Simulation summary

We ran PET-MAD-S 1.6 (machine-learned potential) on tetragonal BaAuGa₂Al (space group I4̄m2) and found that its volume per atom is 22 Å³ per atom.

When tetragonal niobium arsenide (space group I4₁md) (-2.4% biaxial strain in the (100) plane) is calculated with r2SCAN meta-GGA, the volume per atom is 17 Å³ per atom. When unstrained NbAs (I41md) is measured, the volume is 17.39 Å³/atom (diffraction).

We ran r2SCAN meta-GGA on tetragonal TaNbWMo (space group I4/mmm) (-1% biaxial strain in the (001) plane) and found that its volume per atom is 17 Å³ per atom.

When trigonal TeAsI (space group P3m1) is calculated with PET-OMat-S+D3(BJ) (machine-learned potential), the volume per atom is 32 Å³ per atom.

We ran SOGGA on rhombohedral B₂NP (space group R3m) (-0.75% biaxial strain in the (0001) plane) and found that its volume per atom is 8 Å³ per atom.

We ran HSE06 hybrid DFT on tetragonal TiW₂Sb (space group P4₂/mmc) and found that its volume per atom is 17 Å³ per atom.

When orthorhombic VWRhAg (space group Pmmm) is calculated with HSE06 hybrid DFT, the volume per atom is 15 Å³ per atom.

When Ta2AlCo5 (space group C222) is calculated with DFT (PBEsol), the volume per atom is 12 Å³ per atom.